First-principles data

In the lab, In2Si2O7 (C2/m) shows a volume of 11.89 Å³/atom (300 K, diffraction). We ran GGA-PBEsol on thortveitite-type In₂Si₂O₇ and found that its V/N is 12 Å^3/atom.
We ran PBEsol+D3 on B3 AlP (at 8 GPa) and found that its V/N is 19 Å^3/atom.